DFT results

At the PBE+D3 level, BaSrCd4Si4 (Cm) (+3% biaxial strain in the (001) plane) shows a DOS within ~0.2 eV of EF of 0.307 states/eV per atom.
At the DFT (PBE) level, the magnesium aluminum hafnium oxide MgAl2HfO6 (Imm2) (remark: doubtful) shows an effective mass of electrons of 0.86 m₀.
According to MACE-MPA-0 (machine-learned potential), delta′-niobium nitride (P63/mmc) (uniaxial [1-100] strain of +1.6%, laterally clamped) has an E_strained − E_unstrained of 4.996 meV atom⁻¹ and a uniaxial stress (tension positive) of 8.938 GPa.
According to DFT (PBE), magnesium silicon nitride (P3m1) has a lowest optical phonon frequency at Γ (imaginary shown as negative) of 207.6 cm⁻¹.
At the MACE-MPA-0 (machine-learned potential) level, the vanadium aluminum oxide VAlO3 (R-3) (-3% isotropic strain within the (0001) plane) shows an E_strained − E_unstrained of 22.45 meV atom⁻¹ and a mean in-plane stress σ∥ (positive = tensile) of -12.65 GPa.
At the PBE+U level, the barium gadolinium chloride BaGdCl5 (C2/c) shows a max. atomic spin moment ms of 6.850 μB.
According to GFN1-xTB (tight binding), germanium carbide (P-6m2) has a DOS within ~0.2 eV of EF of 0.513 states/eV per atom and a ⟨vF⟩ of 6.767 10⁵ m/s.
According to DFT (PBE), the hafnium zirconium oxide Hf2ZrO6 (P-3m1) has a theoretical band gap of 3.52 eV.
According to MACE-MPA-0+D3(BJ) (machine-learned potential), Sr2InSbO6 (P4/mmm) (constrained to the Ba2InSbO6 lattice) has a Voigt–Reuss–Hill shear modulus of 47.51 GPa, an aggregate Young's modulus Y (VRH) of 122.5 GPa, a C11 of 216.6 GPa, a C12 of 54.22 GPa, a C13 of 41.39 GPa and a C33 of 172.3 GPa.
According to DFT (PBEsol), BaTeSe (Fmmm) (+0.5% isotropic strain within the (010) plane) has an E_strained − E_unstrained of 0.321 meV atom⁻¹ and a mean in-plane stress σ∥ (positive = tensile) of 0.450 GPa.
At the PBE+U level, the potassium lithium cobalt fluoride KLiCoF4 (P63) shows a lattice constant a of 5.491 Å and a c-axis lattice parameter of 9.355 Å.
According to MACE-MPA-0+D3(BJ) (machine-learned potential), P-gold(I) bromide has an atomic volume of 27.5 Å³ per atom. Experiment gives it a volume of 28.02 Å³/atom (diffraction).